Crystal  Space group  Case  Method  Remark  Result  observed
NpRu2Si2  I4/mmm  -  LDA  -  volume per atom 15.7 Å³/atom  volume 16.33 Å³/atom (diffraction)
ordered Ga0.75Al0.25P0.75As0.25  Pm  -  r2SCAN  -  theoretical widest band gap in the vicinity of the Fermi level 1.583 eV; theoretical energy gap between occupied and unoccupied states 1.583 eV  -
W2MoVO8  Cmmm  (010) surface plane, thickness t = 6.8 Å  HSE06  doubtful  net spin moment 0.08 μ_B/atom  -
ordered Al0.5Ga0.5GeSe  P2/m  -  LDA  -  bulk modulus K 38 GPa  -
Ti5NbIr6  Immm  -  MACE-MPA-0 (machine-learned potential)  -  enthalpy of formation -0.83 eV per atom  -
Ca6NiAs2  P-62m  neutral Ni-on-As antisite, 27-atom cell  r2SCAN  -  mean radial shift ⟨Δr⟩ of the defect's first neighbours (negative if inward) -0.012 angstrom; largest displacement magnitude among host-lattice atoms 0.039 angstrom  -
Nb5Ru  Cmmm  -  AM05  -  density of states N(E) averaged over approximately EF ± 0.4 eV 0.848 states/eV per atom  -
Ti2Ru4PtAl3  R3m  -  HSE06  -  density of states N(E) averaged over approximately EF ± 0.4 eV 0.271 states/eV per atom  -
YTOS  I4/mmm  (101) surface plane, thickness t = 11.1 Å  PBEsol  -  ionization energy 4.87 eV  -
La3Pt3P2  Cmcm  -  PBEsol  -  θD from elastic constants 224.5 K  -
dicalcium cuprate  Immm  substitutional indium on the copper site (In_Cu), 1/5 substitution  PBEsol  -  density of states N(E) averaged over approximately EF ± 0.4 eV 0.167 states/eV per atom  -
Sc4PtNi2Au  R-3m  (11-20) surface plane, thickness t = 4.6 Å  r2SCAN  -  specific surface energy 1.27 J/m²  -
HfFe5B2  Immm  substitutional manganese on the iron site (Mn_Fe) (9-fold site), 1/15 substitution  PBEsol+DMFT  -  maximum PM-phase persistent d-shell moment 1.565 μ_B; max. d-shell μ_inst 2.447 μ_B  -
LaCoIn5  P4/mmm  substitutional iron on the cobalt site (Fe_Co), 1/4 substitution  r2SCAN  doubtful  density of states N(E) averaged over approximately EF ± 0.4 eV 0.484 states/eV per atom; spin polarization P close to the Fermi level 0.23 %; total spin moment per cell 1.473 μ_B; largest single-site spin moment (m_max) 2.645 μ_B  -
Hf4MoPd  P4/mmm  (101) surface, 9.4 Å film  rev-vdW-DF2  -  density of states N(E) averaged over approximately EF ± 0.2 eV 1.282 states/eV per atom  -
ordered SrPd2Ge1.5Si0.5  P-4m2  neutral germanium-on-palladium antisite defect (Ge_Pd) (site 2 of 3), 30 atoms/cell  optB88-vdW  -  density of states N(E) averaged over approximately EF ± 0.4 eV 0.450 states/eV per atom  -